Computed values

WC gives a 2D sheet of SnGeSe4 an ionization potential of 5.9 eV.
DFT-PBE predicts that MnVO4 in P2_1/c, No. 14 (under biaxial strain of +0.8% in the (010) plane) has a lattice constant a of 5.403 Å, a lattice constant b of 4.494 Å, a lattice constant c of 5.440 Å, a density of 4.718 g/cm³, a mean distance to the nearest neighbour of 1.898 Å and a shortest distance from O to its first shell of neighbours of 1.879 Å.
SevenNet-0+D3(BJ) (machine-learned potential) predicts that HfPtS4 in P2/m has a lowest optical phonon at the zone centre (negative if imaginary) of 42.48 cm⁻¹.
PBE+D3(BJ) gives AlB5N6 in R32, No. 155 (uniaxially strained by +0.8% along [11-20]) (remark: doubtful) a mean electron mass of 1.02 electron masses.
DFT-PBEsol predicts that Mg4TeSe3 in P-43m, No. 215 (remark: without LO-TO splitting) has a top optical phonon of 312 cm⁻¹.
DFT-PBE gives rock-salt ScN in Fm-3m (remark: without LO-TO splitting) a top optical phonon of 282 cm⁻¹. Experiment gives ScN (Fm-3m) a highest zone-centre phonon of 340.7 cm⁻¹ (film, spectroscopic ellipsometry).
PET-OMAD-S (machine-learned potential) gives GeSiO4 in P2_1/c, No. 14 (uniaxially strained by -1% along [100]) an energy relative to the unstrained cell of 0.864 meV/atom and a uniaxial stress, positive in tension of -3.230 GPa.
DFT (LDA) predicts that ferroelectric orthorhombic HfO2 has an energy of formation of -4.0 eV per atom. Measurements on HfO2 (phase not stated) find a formation enthalpy of -1113 kJ/mol (298 K).
PET-OMat-S (machine-learned potential) gives In2Al4NP5 in Cm a lowest optical phonon at the zone centre (negative if imaginary) of 54.16 cm⁻¹.
PW91 gives Sr2ZrRuO6 in P4/mmm, No. 123 (starting from the P4/mmm structure) (remark: doubtful: it includes the strain energy of another functional's geometry) an energy of formation of -2.6 eV per atom.
rev-vdW-DF2 predicts that WMo3Te8 in Pmm2, No. 25 has a calculated band gap of 0.8 eV.
MACE-MPA-0 (machine-learned potential) predicts that Pb3HfTi2O9 in Cmmm, No. 65 has a lowest optical phonon at the zone centre (negative if imaginary) of -179.9 cm⁻¹.
DFT-PBEsol gives Ti2CoNiSi2 in Amm2, No. 38 (under biaxial strain of -3% in the (010) plane) a density of states within about 0.4 eV of the Fermi level of 0.713 states/eV per atom, an energy relative to the unstrained cell of 26.44 meV/atom and a mean in-plane stress, positive in tension of -11.48 GPa.
DFT-r2SCAN predicts that WIrCoAl in P4mm, No. 99 has a density of states within about 0.2 eV of the Fermi level of 0.353 states/eV per atom and a mean Fermi velocity of 5.070 10⁵ m/s.
rSCAN gives CrMoC2 in R-3m, No. 166 (under biaxial strain of -1% in the (0001) plane) a volume of 10 Å³ per atom.
DFT-PBEsol predicts that ZnSnN2 in F-43m, No. 216 has a volume of 14 Å³ per atom.
PET-OMat-S (machine-learned potential) gives Al2AsSb in C222 a shear modulus (Hill average) of 33.76 GPa, a Young's modulus (Hill average) of 84.68 GPa, a Poisson's ratio (Hill average) of 0.254, a Vickers hardness (empirical estimate) of 5.098 GPa, a longitudinal speed of sound in a polycrystal of 5.125 km/s and a transverse speed of sound in a polycrystal of 2.942 km/s.
DFT-PBEsol predicts that a 2D sheet of Hf2ZrTi2S10 (uniaxial strain of +1% in the sheet plane, transverse to the shortest primitive vector, no Poisson relaxation) has an electron affinity of 5.5 eV.
mBJ predicts that GaP in R-3m, No. 166 ((10-10) biaxial strain, ε_∥ = -2.4%, ε_⊥ = 0) (remark: doubtful) has a mean electron mass of 0.32 electron masses. Experimentally, unstrained GaP (zincblende, F-43m) has an electron mass of 0.35 m_e.
MACE-MPA-0 (machine-learned potential) gives LaScAl2O6 in P4/mmm, No. 123 (remark: without LO-TO splitting) a top optical phonon of 852 cm⁻¹.
WC predicts that PtCu4 in Immm has a density of states within about 0.2 eV of the Fermi level of 0.351 states/eV per atom.
SevenNet-l3i5 (machine-learned potential) predicts that AgSn2AsBr2 in P-6m2, No. 187 has a lowest optical phonon at the zone centre (negative if imaginary) of -40.96 cm⁻¹.
rigid-ion Morse (force field) predicts that BaTiO3 in Pm, No. 6 (under biaxial strain of +1.5% in the (001) plane) (remark: doubtful) has an energy relative to the unstrained cell of 3.570 meV/atom and a mean in-plane stress, positive in tension of 2.925 GPa.
DFT-r2SCAN gives LaLuTi2O6 in I-42m, No. 121 a density of states within about 0.2 eV of the Fermi level of 0.583 states/eV per atom.
MACE-MPA-0 (machine-learned potential) gives Ru3Co5 in Pmm2, No. 25 (under biaxial strain of +3% in the (010) plane) an energy relative to the unstrained cell of 27.88 meV/atom and a mean in-plane stress, positive in tension of 11.46 GPa.
PBE+U predicts that NiSb2F12 in I-42d, No. 122 has a net moment of 0.1 μB per atom.
DFT-PBEsol predicts that Nb3AsP2 in C2, No. 5 (under biaxial strain of -0.8% in the (001) plane) has an energy relative to the unstrained cell of 3.224 meV/atom and a mean in-plane stress, positive in tension of -3.760 GPa.
PET-OMat-S (machine-learned potential) predicts that CoPtSi2 in P4/mmm, No. 123 (remark: doubtful: it relaxed to a cell whose proportions differ from the given one's by over 8%) has a volume of 13 Å³ per atom.
r2SCAN+D3(BJ) gives SrCdF4 in R-3m, No. 166 (at 8 GPa) a calculated smallest direct gap of 5.547 eV.
rev-vdW-DF2 predicts that Pt4S3Se5 in P3m1 (+2.4% biaxial strain in the (0001) plane) has a density of states within about 0.4 eV of the Fermi level of 0.267 states/eV per atom, an energy relative to the unstrained cell of 12.46 meV/atom and a mean in-plane stress, positive in tension of 4.260 GPa.
DFT-PBEsol predicts that Pb2ZrTiO6 in P4/mmm, No. 123 has a calculated band gap of 1.6 eV.
HSEsol gives Zr3Ni3Sb4 in I-43d (remark: doubtful: the step to a band edge, which was taken from another method's bands, may not hold here) a calculated smallest direct gap of 0.927 eV.